DFT results

Within r2SCAN+D3(BJ), In_Se (site 2 of 3) in Hf1 Se3 (P2₁/m, monoclinic) (substitution level 1/24) is found to have a unit cell dimension a of 5.323 Å, a length of lattice vector b of 3.713 Å, a lattice constant c of 9.755 Å, a mean nearest-neighbor distance d_NN of the dopant site of 2.767 Å and an atomic volume change ΔΩ/Ω_0 of 0.545 %.
Within r²SCAN, the (101̄0) surface plane of Co1 Fe1 Ni2 (P3̄m1, trigonal) (8.5 Å slab) is found to have a net spin moment of 1.51 μ_B/atom.
Ge_Si× (next to 3 Ge and 1 Si) in ordered Si₀.₅Ge₀.₅ (P2₁/m, monoclinic) (48-atom supercell) was studied in GGA-PBEsol, where its average outward displacement of the defect's nearest neighbors equals 0.040 Å and its maximum change in position of a host atom equals 0.041 Å.
In the lab, Y2C (R-3m) shows a work function of 2.9 eV (polycrystal, photoelectron spectroscopy). Within r²SCAN, the (101̄1) surface plane of Y₂C electride (15.2 Å slab) is found to have a work function φ of 2.84 eV.
Within r2SCAN+D3(BJ), the (010) surface plane of Cs2 K2 O4 Os1 (C2/m, monoclinic) (12.8 Å slab) is found to have an electron affinity of 1.85 eV.
Pb_Cu in B1 Cu1 S2 (I4̄2d, tetragonal) (x_Pb = 10%) was studied in MGGAC (remark: doubtful), where its M_tot per cell equals 0.256 μ_B and its largest local spin magnetic moment μ_spin equals 0.043 μ_B.
Ca6 S1 Se1 Te4 (C2/m, monoclinic) was studied in HSE, where its formation energy per atom equals -1.94 eV/atom.
Within HSE, the (101̄0) surface plane of Pb1 S2 Sn1 (P3̄m1, trigonal) (4.7 Å slab) is found to have a VBM depth below vacuum of 5.06 eV.
The (111) surface plane of Co3 Ni1 (Pm3̄m, cubic) (4.0 Å slab) was studied in mBEEF (remark: doubtful), where its net spin moment equals 1.60 μ_B/atom.
The (101) surface plane of Au1 Cu1 In4 (P4/mmm, tetragonal) (14.8 Å slab) was studied in GGA-PBEsol, where its D(E) averaged from about 0.2 eV below to about 0.2 eV above E_F equals 0.401 states/eV per atom.
Within r2SCAN+rVV10, the (0001) surface plane of Mg1 Ni1 O3 (R3̄, rhombohedral) (18.0 Å slab) is found to have a VBM depth below vacuum of 7.69 eV.
N_O (1-fold site) in tetragonal PbVO₃ (x_N = 4.17%) was studied in DFT-LDA, where its D(E) averaged from about 0.4 eV below to about 0.4 eV above E_F equals 0.385 states/eV per atom, its spin polarisation of the electronic states near the Fermi level equals 84.46 %, its M_tot per cell equals 6.93 μ_B and its largest local spin magnetic moment μ_spin equals 1.052 μ_B.